optB86b-vdW run on intermetallic Ce3Al (P63/mmc) finished: volume = 25 Å³/atom; vs experiment: volume 29.27 Å³/atom (diffraction)